Within PBEsol, NaAgCdGeSe₄ (space group I4̄, #82) is found to have a C44 of 11.69 GPa, a maximum zone-centre vibrational frequency of the computational cell of 269.8 cm^-1, a νH of 0.392, a longitudinal wave velocity of the polycrystalline aggregate of 3.276 km/s, a transverse sound velocity vt of the polycrystalline aggregate of 1.382 km/s and a Debye temperature derived from elastic moduli of 155.4 K.
Ti₄AgAl₃ (space group I4/mmm, #139) (at the lattice parameters of Sc₄AgAl₃) was studied in HISS, where its calculated bandgap energy equals 0.00 eV.
Within r²SCAN, Co₁₀TiAl (space group Imm2, #44) (remark: doubtful) is found to have a mass per unit volume of 8.156 g/cc, an average nearest-neighbor distance of 2.441 Å, a lattice parameter along the a axis of 7.407 Å, a cell length b of 8.165 Å, a c-axis lattice parameter of 4.472 Å and an average distance from Al to its 12 nearest neighbors of 2.521 Å.
Within r²SCAN, CsCaP (space group P6̄2m, #189) is found to have an enthalpy of formation of -0.27 eV per atom.
Ca₃NbN₃ (space group Cmcm, #63) was studied in PBEsol (remark: doubtful), where its ε(0) equals 21.4.
La₂CCl (space group R3̄m, #166) was studied in BEEF-vdW, where its DOS near EF (about ±0.2 eV) equals 0.460 states/eV per atom, its mean magnitude of the group velocity on the Fermi surface equals 4.109 10⁵ m/s, its direction-averaged ωp equals 3.211 eV, its in-plane Drude plasma frequency equals 3.784 eV, its intraband plasma frequency ωp (E ∥ c) equals 1.514 eV and its mean ρ0 × λ over crystal directions equals 21.78 10⁻¹⁶ Ω m².
ordered Ge₀.₇₅Si₀.₂₅ (space group P4̄m2, #115) (ε_[001] = -1.5%, uniaxial) was studied in PET-OMAD-S (machine-learned potential), where its average volume per atom equals 21.8 A^3/atom.
ordered Mg₀.₂₅Cd₀.₅Zn₀.₂₅Te (space group R3m, #160) was studied in MACE-MPA-0 (machine-learned potential), where its C44 equals 11.08 GPa, its νH equals 0.335, its longitudinal wave velocity of the polycrystalline aggregate equals 3.280 km/s, its transverse sound velocity vt of the polycrystalline aggregate equals 1.633 km/s and its Debye temperature derived from elastic moduli equals 167.6 K.
Within r²SCAN, In₃SbTe₂ (space group Immm, #71) is found to have a lattice parameter along the a axis of 4.373 Å, a cell length b of 6.144 Å, a c-axis lattice parameter of 13.12 Å, a mass per unit volume of 6.797 g/cc, an average nearest-neighbor distance of 3.046 Å and a shortest In nearest-neighbour distance of 3.018 Å.
Mg3Rh2Cu (space group P4/mmm) was studied in vdW-DF2 (remark: without LO-TO splitting), where its maximum zone-center phonon frequency (no LO-TO splitting) equals 301 cm^-1.
Within r²SCAN, Li₂CdPbO₄ (space group I4̄2m, #121) is found to have a lattice parameter along the a axis of 5.165 Å, a mass per unit volume of 6.553 g/cc and an average nearest-neighbor distance of 2.022 Å.
Rb₃K₃Hg₃Te₂Se (space group Imm2, #44) was studied in TASK, where its calculated lowest direct bandgap equals 3.398 eV.
ordered BCl₀.₅Br₂.₅ (space group Pm, #6) (8 GPa) was studied in HSE06+D3, where its first-shell Cl bond distance (max.) equals 1.716 Å and its volume change equals -37.15 %.
W₂Mo (space group Cmmm, #65) was studied in PET-OMat-S (machine-learned potential), where its enthalpy of formation equals -0.01 eV per atom.
Within r²SCAN, beta-ZrMo₂O₈ (remark: without LO-TO splitting) is found to have a maximum zone-center phonon frequency (no LO-TO splitting) of 1026 cm^-1.
Within r²SCAN, ordered Sc₀.₂₅Al₀.₅Ga₀.₂₅N (space group Pmm2, #25) (remark: without LO-TO splitting) is found to have a maximum zone-center phonon frequency (no LO-TO splitting) of 718 cm^-1.
Within SCAN+rVV10, K₃TaTe₄ (space group I4̄3m, #217) is found to have a me* of 0.78 m_0.
YCu₂GeP (space group I4mm, #107) was studied in HSE06, where its calculated bandgap energy equals 0.00 eV.
Within DD-RSH-CAM, Rb₂CaZnF₆ (space group Fm3̄m, #225) is found to have a calculated bandgap energy of 12.11 eV.
Sr₂OIBr (space group Ima2, #46) (under biaxial strain of +0.75% in the (100) plane) was studied in r2SCANh, where its average volume per atom equals 30.5 A^3/atom.
RuO4 (space group I-42m) (at 6 GPa) was studied in HSE06+D3, where its average volume per atom equals 12.7 A^3/atom.
Within HSE06, LiCuGa₂Se₂S₂ (space group C2, #5) (under biaxial strain of -2.4% in the (010) plane) is found to have an average volume per atom of 20.5 A^3/atom.
Within r²SCAN, SrCu₂Al (space group P6₃/mmc, #194) is found to have a DOS near EF (about ±0.2 eV) of 0.434 states/eV per atom.
La₂N (space group P4/mmm, #123) was studied in r²SCAN, where its ρ0λ within the basal plane equals 10.51 10⁻¹⁶ Ω m² and its c-axis resistivity–mean free path product equals 14.39 10⁻¹⁶ Ω m².
Ca4YScSe6 (space group C2/m) was studied in PBEsol, where its calculated bandgap energy equals 0.00 eV.
Within HSE06, ordered Mg₀.₄Zn₀.₆O (space group I4̄m2, #119) (biaxially strained by -3% in the (001) plane, cell otherwise fixed) is found to have a calculated lowest direct bandgap of 3.255 eV. In the lab, Mg0.4Zn0.6O (alloy, wurtzite, P63mc) shows an optical gap of 4.35 eV (film, 298 K, approximate, excitonic absorption edge, barrier layers, optical transmittance).
KIrTe₂ (space group P3̄m1, #164) was studied in HSE06, where its lowest Γ-point phonon frequency excluding acoustic modes (imaginary reported as negative) equals 88.33 cm^-1.
BaSnF₆ (space group R3̄m, #166) (ε_[112̄0] = -2%, uniaxial) was studied in PBEsol, where its energy relative to the unstrained structure equals 1.174 meV atom⁻¹ and its longitudinal stress in uniaxial tension (+) or compression (−) equals -1.231 GPa.
Al2NP (space group R3m) (at 7.5 GPa) was studied in r²SCAN, where its lattice parameter along the a axis equals 3.387 Å, its c-axis lattice parameter equals 17.12 Å, its mass per unit volume equals 2.898 g/cc, its average nearest-neighbor distance equals 1.994 Å, its shortest N nearest-neighbour distance equals 1.873 Å and its first-shell N bond distance (max.) equals 2.020 Å.
B2 PdCu (space group Pm-3m) (at 8 GPa) was studied in SCAN, where its average volume per atom equals 12.7 A^3/atom. Experimentally, PdCu (Pm-3m) at ambient pressure has a volume of 13.34 Å³/atom (diffraction).
Within M11-L, Mg2TaN3 (space group Cmc21) is found to have a calculated bandgap energy of 3.50 eV.
GeSi5C2 (space group Pmm2) was studied in r²SCAN, where its average volume per atom equals 14.9 A^3/atom.